[LDA] ordered HfSe1.5Te0.5 in P-3m1, trigonal: volume = 24.6 Å^3/atom
[PBE] LuScSi2O7 in C2 (remark: doubtful): direction-averaged hole mass m_h (harmonic mean) = 3.053 m₀
[RPBE] stannite-type Cu2ZnSnS4, +1.6% biaxial strain in the (100) plane: volume = 22.0 Å^3/atom; vs lab value: unstrained Cu2ZnSnS4 (I-4): volume = 20.02 Å³/atom (293 K, diffraction)
[r2SCAN] Mg4TiSiO8 in P3m1, trigonal: computed E_g^dir = 5.133 eV
[PET-OMat-S (machine-learned potential)] LaNi3Sn2 intermetallic in P6/mmm, hexagonal (remark: without LO-TO splitting): highest phonon wavenumber at q = 0 (without LO–TO splitting) = 244 cm⁻¹
[PBEsol] HgCu7S6Te2 in P3m1, trigonal: D(E) averaged from about 0.4 eV below to about 0.4 eV above E_F = 0.680 states/eV per atom
[PBE+D3(BJ)] ZrS2 in Fm-3m: cell parameter a = 6.198 Å, density = 4.335 g cm⁻³, mean nearest-neighbor separation = 2.684 Å, minimum Zr–neighbor distance d_min = 2.684 Å; vs lab value: ZrS2 (hexagonal, P-3m1): density = 3.87 g/cm³
[PET-OMat-S (machine-learned potential)] Ti3Ag5 intermetallic in P4/mmm, tetragonal: volume = 17.4 Å^3/atom